Computed values

Crystal  Space group  Case  measured  Theory  Result
tetragonal Ca₂BiTaO₆  P4/mmm  -  -  PBEsol  computed E_gap 0.0 eV
B19 MoIr  Pmma  -  volume = 14.64 Å³/atom (diffraction)  PBEsol  average volume per atom 15 Å^3/atom
cubic TcN  Pm3̄m  -  -  PET-MAD-S 1.6 (machine-learned potential)  total energy with respect to the NiAs structure type -116.5 meV per atom
TiSiO4  P21  -  -  PBE  ΔHf -2.8 eV per atom
CuZnO2  P4mm  -  -  r²SCAN+rVV10  theoretical density 5.857 g/cm³; avg. NN distance rNN 1.945 Å; lattice parameter a 3.823 Å; length of lattice vector c 3.122 Å; mean distance d_avg of the 4 nearest atoms from the Cu site 1.926 Å
orthorhombic FeS  Cmme  in the unit cell of FeSe  -  rev-vdW-DF2  magnetic moment 0.0 μ_B/atom
monoclinic HfMo₂N₃  Cm  -  -  PET-MAD-S 1.6 (machine-learned potential)  lowest Γ-point phonon frequency excluding acoustic modes (imaginary reported as negative) 93.57 cm⁻¹
monoclinic CdMnTe₂  Cm  -0.75% strain applied along the [010] axis  -  PBEsol  lattice parameter a 7.701 Å; lattice parameter b 4.467 Å; length of lattice vector c 7.743 Å; theoretical density 5.592 g/cm³; avg. NN distance rNN 2.696 Å; shortest Cd–X distance (X in the first shell) 2.779 Å